{"compound": "monoclinic WTl2CsBr8", "space_group": "P2/m, monoclinic", "method": "HSE06", "calculated least direct gap [eV]": 0.23}
{"compound": "BaAl2O4", "space_group": "Ama2", "method": "HSE06", "calculated least direct gap [eV]": 5.57, "calculated band gap with spin-orbit coupling [eV]": 5.57, "experiment": "BaAl2O4 (P63): band gap 5.8 eV (approximate), optical gap 6.5 eV (roughly, at 10 K, by ultraviolet excitation spectroscopy, on a powder)"}
{"compound": "triclinic TcCuO4Br", "space_group": "P-1, triclinic", "method": "HSE06", "calculated least direct gap [eV]": 2.02}
{"compound": "Fr2KU2Si4O14", "space_group": "Cmmm", "method": "HSE06", "calculated least direct gap [eV]": 1.20}